| compound | symmetry | system | functional | remark | result | lab value |
|---|---|---|---|---|---|---|
| CoAl(BO₃)₂ | P2/c, #13 | - | r2SCAN, from the elastic constants | - | polycrystalline longitudinal sound velocity 10.15 km/s; transverse elastic wave velocity v_t of the polycrystalline material 6.05 km/s; Debye characteristic temperature from elastic data 990 K | - |
| Hf₂Be₂C₃ | R3̄m, #166 | - | r²SCAN | - | mass density 9.61 g/cc; energy above the convex hull of competing phases 46 meV per atom; E_coh 6.86 eV per atom; DOS(E_F) 0.08 per eV per atom | - |
| HfSi₂O₆ | C2/c, #15 | - | r²SCAN | - | G 62 GPa; elastic modulus 155 GPa | - |
| ZnPCl(202̄1) slab | P6₃/mmc, #194 | - | r²SCAN | - | surface energy 0.52 J m⁻² | - |
| Ba2Ag7 | Cmcm | - | r²SCAN | - | principal plasma energy ratio ħω_p,mid/ħω_p,max 0.91; total solar absorptance of a smooth, flat surface 34 %; negative of the ratio of the real to the imaginary part of the permittivity at 1064 nm 0.71; optical reflectance for 1064 nm light 73 %; difference in reflectivity between polarization directions at a wavelength of 1064 nm 8 points | - |
| Li₈Mn₈Ga₉SbTe₂₄ | I4̄m2, #119 | - | HSE | the magnetic order is undecided | max. atomic moment 4.50 μ_B; net magnetization 0.00 T; energy of the lowest non-ferromagnetic order relative to the ferromagnetic state -35 meV per magnetic atom | - |
| Sb₂Te₂Se | P3̄m1, #164 | - | r2SCAN+rVV10 | - | average volume per atom 31.5 Å^3/atom | Sb2Te2Se (R-3m): volume 30.32 Å³/atom (302 K, diffraction) |
| zincblende cadmium selenide | F4̄3m, #216 | temperature: 300, grain: 50 | r²SCAN | - | largest principal value of the r2SCAN BTE lattice thermal conductivity tensor at 300 K 8.25 W/mK; directionally averaged lattice thermal conductivity κ_l at 300 K for a monoisotopic composition (Peierls–Boltzmann equation, r2SCAN) 8.51 W/mK; four-phonon contribution to the total scattering rate of heat-carrying phonons at 300 K (BTE, r2SCAN) 37.0 %; Λ_50 at 300 K (phonon BTE, r2SCAN) 193.5 nm; a-axis lattice thermal conductivity at 300 K (r2SCAN, phonon BTE) 8.25 W/mK; b-axis lattice thermal conductivity at 300 K from the Boltzmann transport equation with r2SCAN 8.25 W/mK | CdSe (hexagonal, point group 6mm, P63mc): thermal conductivity 6.2 W/(m K) (single crystal, in the basal plane, 293 K) |
| KAsP₂O₇ | P2₁/c, #14 | - | HSE06, on the structure from r2SCAN, of the electrons alone, at long wavelengths | - | optical birefringence from the HSE06 hybrid functional 0.182; index of refraction calculated with HSE06 1.546 | - |
| CsCl₂F | Pnma, #62 | - | r²SCAN | - | bulk modulus K 14 GPa | - |
| Sr₂AgCu₂V₃O₁₂ | C2/c, #15 | - | r2SCAN+U | - | average volume per atom 13.5 Å^3/atom | - |
| tungsten tetraboride | P6₃/mmc, #194 | temperature: 600, bands: hse06, doping: 20 | Boltzmann transport at a constant relaxation time (r2SCAN's bands fitted to HSE06's, with spin-orbit coupling) | - | S (n-type, 10²⁰ cm⁻³, 600 K, constant τ) -11 μV/K; electron m*_cond at n = 10²⁰ cm⁻³ and 600 K 0.16 m0; n-type Fermi surface complexity factor N_v*K* at 10²⁰ cm⁻³ and 600 K 14.7; CRTA Seebeck coefficient α at a p-type carrier density of 10²⁰ cm⁻³ and 600 K -5 μV/K; hole m*_cond at p = 10²⁰ cm⁻³ and 600 K 0.22 m0; Fermi surface complexity factor at 600 K for a hole concentration of 10²⁰ cm⁻³ 12.5 | - |
| Na₂LiP₇ | P1̄, #2 | - | r²SCAN | - | average volume per atom 24.3 Å^3/atom | - |
| TiNb₃Te₃I₅ | R3m, #160 | - | HSE | - | calculated direct band gap 1.18 eV | - |
| HfSnSe₄ | P4₁22, #91 | - | r²SCAN | - | mass density 6.31 g/cc; energy above the convex hull of competing phases 55 meV per atom; E_coh 4.22 eV per atom | - |
| Lu₂SbSe | R3̄m, #166 | - | r2SCAN+rVV10 | - | unscreened plasma frequency along a 4.60 eV; plasma energy along the b direction 4.60 eV; plasma frequency ω_p along c 4.39 eV; maximum directional plasma frequency ω_p,max 4.60 eV | - |
| Be2SiS4 | P-4 | temperature: 300 | Boltzmann equation in PET-MAD, on a structure that the potential relaxed and DFT didn't | - | MLIP-BTE ⟨κ_lat⟩ at 300 K 10.92 W/mK; MLIP-BTE average κ_lat at 300 K with no isotope scattering 11.35 W/mK; average phonon broadening relative to mode frequency at 300 K from the BTE with a machine-learning force field 0.46 %; ratio of coherences' conductivity κ_C to total lattice thermal conductivity at 300 K (Boltzmann equation, machine-learned force field) 5.05 %; τ_4ph⁻¹/τ_tot⁻¹ for heat-carrying phonons at T = 300 K (machine-learned potential, Boltzmann equation) 7.0 %; phonon MFP at 50% of cumulative κ_L at 300 K from the Boltzmann transport equation with an MLIP 41.4 nm | - |
| K₃(O₂)Br | P4/mmm, #123 | - | r2SCAN+rVV10 | - | calculated bandgap 1.84 eV | - |
| Fe₃Pd₅ | Cmmm, #65 | - | r²SCAN | - | average volume per atom 14.1 Å^3/atom | - |
| Sr₂OBr₂ | Ibam, #72 | - | r2SCAN, without spin-orbit coupling, over all directions | - | electron effective mass 0.37 m0 | - |
| Pd₆BH₂ | C2/m, #12 | - | r²SCAN | - | average volume per atom 11.4 Å^3/atom | - |
| MgZn₂O₃ | Immm, #71 | - | r²SCAN | - | high-frequency dielectric constant ε_∞ (r2SCAN) 4.10 | - |
| FeNiSi2 | P21 | - | r²SCAN | - | mass density 6.59 g/cc; energy above the convex hull of competing phases -4 meV per atom; E_coh 5.05 eV per atom; DOS(E_F) 0.10 per eV per atom | - |
| MgBr₂·6H₂O(3 1 1̄) slab | C2/m, #12 | - | r2SCAN+rVV10 | - | surface energy 0.25 J m⁻² | - |
| Cu₂HgSiTe₃S | Cm, #8 | - | AMSET without the carriers' screening of phonons (r2SCAN's bands fitted to HSE06's, with spin-orbit coupling) | - | relative contribution of polar optical phonons to hole scattering in the pure crystal at 300 K 95 %; best-to-worst-axis S²σ ratio at 300 K from AMSET, at the hole concentration that maximises the best-axis S²σ 5.0; maximum p-type power factor along the best axis at 300 K from AMSET 11.5 μW/(cm K²); AMSET electrical conductivity at 300 K for a hole concentration of 10¹⁹ cm⁻³ 165 S/cm; hole mobility at p = 10¹⁹ cm⁻³ and 300 K (AMSET) 103 cm²/(V s) | - |
| BaHgCdSb2 | Pnma | temperature: 600, bands: hse06, carriers: electrons, doping: 19 | phonons at Γ and the response to a field (r2SCAN+rVV10) | - | static dielectric constant used in AMSET 32.0; effective energy of the polar optical phonons 11 meV | - |
| Li₃Ag₅Si₄P₈ | P2, #3 | - | DD-r2SCANH with spin-orbit coupling | - | calculated bandgap 1.09 eV | - |
| Mg₇Sn₂Sb₂ | Fd3̄m, #227 | - | r2SCAN+rVV10 | - | formation energy -0.32 eV per atom | - |
| Li₄Ga₂Al(101̄1) slab | R3̄m, #166 | - | r²SCAN | - | WF 2.80 eV | - |
| NaScTiO4 | Pnma | - | an independent-particle absorption spectrum (r2SCAN, shifted to HSE06's gap) | - | E(α = 1 μm⁻¹) 4.32 eV; long-wavelength birefringence in the independent-particle approximation 0.131; spread of the absorption onset energy E_onset between polarisations 0.21 eV; long-wavelength refractive index (IPA) 2.07; IPA optical dielectric constant 4.27; α(589 nm) 0.00 per μm | - |
| nitryl fluoride(1 0 2) slab | Aea2, #41 | - | r2SCAN+rVV10 | - | surface energy 0.06 J m⁻² | - |
| vaesite (nickel disulfide) | - | - | Meep, on r2SCAN with the gap of HSE06 | - | wire-grid PER at 193 nm 39.2 dB; wire-grid polarizer transmittance at 193 nm 26 % | - |